GW (G₀W₀@PBE) gives GaAlSb2 (R3m) a calculated energy band gap of 0.94 eV.
HSE06@PBE gives Ga3AlO6 (Cm) (-1.5% biaxial strain in the (010) plane, other dimensions held) a calculated energy band gap of 4.74 eV. Experimentally, Al0.5Ga1.5O3 (alloy, monoclinic beta, C2/m) has a band gap of 5.15 eV (film, XPS energy loss onset).
DFT-r2SCAN predicts that VTiNbO6 (Cm) (-3% (001) biaxial strain) (remark: doubtful: the gap is so narrow that the bands may be crossed or inverted) has a calculated energy band gap of 0.13 eV.
DFT-HSE06 predicts that ordered BaZr0.5Ti0.5O3 (I4/mmm) (in the unit cell of Ba2ZrPbO6) has a calculated energy band gap of 3.51 eV. Experiment gives unstrained BaZr0.5Ti0.5O3 (alloy, Pm-3m) a band gap of 3.3 eV (diffuse reflectance).
DFT-r2SCAN gives NaO (Pm-3m) a calculated energy band gap of 0.00 eV.
PBE+D4 gives 4H-ZnS (+1.6% biaxial (10-10) strain at constant perpendicular cell length) a calculated energy band gap of 2.08 eV. Experimentally, unstrained ZnS (4H, P63mc) has a band gap of 3.85 eV.
PBE0@PBE gives BN (P63/mmc) (NiAs-type input structure) a calculated energy band gap of 3.33 eV. As measured, BN (phase not stated) has a band gap of 6.4 eV (300 K, indirect).
PBE+D3(BJ) gives NaCl-type KF a calculated energy band gap of 6.12 eV. Measurements on KF (Fm-3m) find a band gap of 10.7 eV (rocksalt).
AM05 predicts that a 2D form of ordered HfPtSe1.5S2.5 has a calculated energy band gap of 0.90 eV.
r2SCAN+rVV10 predicts that CoF2 (P42/mnm) (-2.4% biaxial strain in the (001) plane) has a calculated energy band gap of 1.67 eV.
DFT-PBEsol gives ScBa2BiO6 (P4/mmm) (P4/mmm ordered phase, 33% dissimilar pairs) a calculated energy band gap of 0.00 eV.
DFT-PBEsol gives a 2D form of ordered W0.5Mo0.5S2 (uniaxially strained in-plane by +1.5%, normal to a shortest lattice vector, remaining dimensions unchanged) a calculated energy band gap of 1.74 eV.